{"formula": "w-BN", "sg": "P63mc", "observed": "BN (hexagonal (layered), P63/mmc): smallest direct gap = 6.42 eV (film, 300 K, photocurrent excitation spectroscopy)", "xc": "GW (G0W0@PBE)", "calculated lowest direct band-gap energy E_dir [eV]": 10.16}
{"formula": "ordered GaSe0.5S0.5", "sg": "P-6m2, hexagonal", "case": "(0001)-plane biaxial strain: -3.6%, cell clamped out of plane", "xc": "LDA", "calculated lowest direct band-gap energy E_dir [eV]": 1.859}
{"formula": "strontium aluminum niobium oxide (Sr2AlNbO6)", "sg": "P4/mmm, tetragonal", "xc": "PBE0@PBE", "calculated lowest direct band-gap energy E_dir [eV]": 3.783}
{"formula": "ordered MoS1.5Se0.5", "sg": "Pmm2, orthorhombic", "case": "+2.4% isotropic strain within the (010) plane", "xc": "PBE+D3(BJ)", "calculated lowest direct band-gap energy E_dir [eV]": 1.010}
{"formula": "layered α-AlLiO2", "case": "+0.75% isotropic strain within the (0001) plane", "xc": "PBE", "calculated lowest direct band-gap energy E_dir [eV]": 6.405}
{"formula": "chalcopyrite InLiTe2", "observed": "band gap = 1.5 eV (tetragonal, direct)", "xc": "LDA", "calculated lowest direct band-gap energy E_dir [eV]": 1.470}
{"formula": "Na2Si2O5", "sg": "P4/mmm, tetragonal", "case": "-1% isotropic strain within the (100) plane", "xc": "PBE", "calculated lowest direct band-gap energy E_dir [eV]": 2.613}
{"formula": "ordered GaTe0.5Se0.5", "sg": "R3m, rhombohedral", "case": "-2% isotropic strain within the (0001) plane", "observed": "GaTe0.5Se0.5 (alloy, monoclinic, C2/m): band gap = 1.8 eV (nanostructure, photoluminescence)", "xc": "r²SCAN", "calculated lowest direct band-gap energy E_dir [eV]": 1.111}
{"formula": "TiWSSe3", "sg": "P3m1, trigonal", "case": "(0001)-plane biaxial strain: -4.5%, cell clamped out of plane", "xc": "GFN1-xTB (tight binding)", "remark": "doubtful: the gap is so narrow that the bands may be crossed or inverted", "calculated lowest direct band-gap energy E_dir [eV]": 0.288}
{"formula": "CdGeO2", "sg": "P4/nmm, tetragonal", "xc": "LDA", "calculated lowest direct band-gap energy E_dir [eV]": 1.667}
{"formula": "GeBi3SbTe7", "sg": "P3m1, trigonal", "xc": "HSE06@PBE", "calculated lowest direct band-gap energy E_dir [eV]": 0.765}
{"formula": "niobium bromide (NbBr4)", "sg": "C2/m, monoclinic", "case": "+3% isotropic strain within the (100) plane", "xc": "PBE0", "calculated lowest direct band-gap energy E_dir [eV]": 2.463}
{"formula": "Al4InP2As3", "sg": "R3m, rhombohedral", "case": "+2% uniaxial strain parallel to [0001]", "xc": "LAK", "calculated lowest direct band-gap energy E_dir [eV]": 1.943}
{"formula": "LaLuO3", "sg": "P3m1", "case": "+2% biaxial strain in the (0001) plane", "observed": "LaLuO3 (Pnma): optical gap = 5.6 eV (at an unstated temperature, on a single crystal)", "xc": "HSE06@PBE", "calculated lowest direct band-gap energy E_dir [eV]": 6.192}
{"formula": "beta-GaSe", "case": "+3.38% shear, axes [1-100] and [0001]", "observed": "unstrained GaSe (P63/mmc): smallest direct gap = 1.97 eV (powder, diffuse reflectance)", "xc": "HSE06@PBE", "calculated lowest direct band-gap energy E_dir [eV]": 1.588}
{"formula": "Hf2ZrO6", "sg": "P-3m1", "xc": "HSE06@PBE", "calculated lowest direct band-gap energy E_dir [eV]": 5.571}
{"formula": "In3GaSe3S", "sg": "P3m1", "case": "-0.5% biaxial strain in the (0001) plane", "xc": "HSE06", "calculated lowest direct band-gap energy E_dir [eV]": 1.338}
{"formula": "Ga2CS", "sg": "R3m", "case": "+2% uniaxial strain along [0001], other dimensions held", "xc": "AM05", "calculated lowest direct band-gap energy E_dir [eV]": 1.359}
{"formula": "GeSnO4", "sg": "Cmmm", "case": "on the lattice of HfSnO4", "xc": "HSE06", "calculated lowest direct band-gap energy E_dir [eV]": 0.930}
{"formula": "GeTiO3", "case": "2D slab", "xc": "PBEsol", "calculated lowest direct band-gap energy E_dir [eV]": 2.062}
{"formula": "aluminum chloride (AlCl3)", "case": "2D slab, +2% equibiaxial in-plane strain", "xc": "PBEsol", "calculated lowest direct band-gap energy E_dir [eV]": 5.582}
{"formula": "AlB2N2P", "sg": "Cm", "xc": "HSE06", "calculated lowest direct band-gap energy E_dir [eV]": 2.419}
{"formula": "Cs3RbCl4", "sg": "Cmmm", "case": "+1% biaxial strain in the (001) plane", "xc": "PBE", "calculated lowest direct band-gap energy E_dir [eV]": 4.845}
{"formula": "TiO2-II", "observed": "TiO2 (anatase, I41/amd): smallest direct gap = 3.5 eV", "xc": "r2SCANh", "calculated lowest direct band-gap energy E_dir [eV]": 3.869}